[r2SCAN meta-GGA] stannite CdCu₂SiTe₄ [I4̄2m, no. 121], substitutional Hg impurity at the Cd site, site fraction 1/4: theoretical largest gap near E_F = 0.466 eV, theoretical occupied-unoccupied gap = 0.466 eV
[r2SCANh] cubic perovskite strontium metasilicate, substitutional Ti impurity at the Sr site, site fraction 1/8 (remark: doubtful): theoretical largest gap near E_F = 3.029 eV, theoretical occupied-unoccupied gap = 1.894 eV, net μ_spin per cell = 2 μ_B, highest spin moment of any atom = 1.710 μ_B
[r2SCAN meta-GGA] In2Al4P5Sb [P3m1], neutral Al vacancy (site 1 of 4), 36-atom cell: theoretical largest gap near E_F = 0.214 eV, theoretical occupied-unoccupied gap = 0.000 eV
[r2SCAN+D3(BJ)] monoclinic ZnPVO₅ [C2/c, no. 15], neutral Zn-site vacancy, supercell of 32 atoms (remark: doubtful): theoretical largest gap near E_F = 1.352 eV
[r2SCAN meta-GGA] SrBi2O6 [P63/mcm], neutral O vacancy, 36-atom cell: theoretical largest gap near E_F = 0.487 eV, theoretical occupied-unoccupied gap = 0.487 eV; vs measured: undoped SrBi2O6 (P-31m): optical gap = 2.0 eV (diffuse reflectance)
[HSE06 hybrid DFT] monoclinic Al₂In₅As₆Sb [Cm, no. 8]: theoretical largest gap near E_F = 0.527 eV, theoretical occupied-unoccupied gap = 0.527 eV
[HSE06 hybrid DFT] orthorhombic AlIn₃As₂Sb₂ [Fmm2, no. 42], neutral As-site vacancy, supercell of 32 atoms: theoretical largest gap near E_F = 0.230 eV, theoretical occupied-unoccupied gap = 0.000 eV
[HSE06 hybrid DFT] orthorhombic Cu₂SiSe₃ [Cmc2₁, no. 36], substitutional Bi impurity at the Si site, site fraction 1/6: theoretical largest gap near E_F = 1.444 eV, theoretical occupied-unoccupied gap = 0.000 eV
[HSE06 hybrid DFT] orthorhombic YVO₄ (yttrium vanadate) [Cmcm, no. 63], substitutional In impurity at the Y site, site fraction 1/6: theoretical largest gap near E_F = 5.052 eV, theoretical occupied-unoccupied gap = 5.052 eV; vs measured: undoped YVO4 (I41/amd): band gap = 3.7 eV (host lattice of activated phosphor)
[HSE06+D3(BJ)] ThNAt [P4/nmm]: theoretical largest gap near E_F = 3.373 eV, theoretical occupied-unoccupied gap = 3.373 eV
[HSE06 hybrid DFT] tetragonal CuBS₂ [I4̄2d, no. 122]: theoretical largest gap near E_F = 2.749 eV, theoretical occupied-unoccupied gap = 2.749 eV; vs measured: optical gap = 3.61 eV (at an unstated temperature, by diffuse reflectance, on a powder)
[HSE12s] monoclinic Bi₂ScS₄Br [C2/m, no. 12], substitutional Te impurity at the Br site, site fraction 1/6 (remark: doubtful: the step to a band edge, which was taken from another method's bands, may not hold here): theoretical largest gap near E_F = 1.321 eV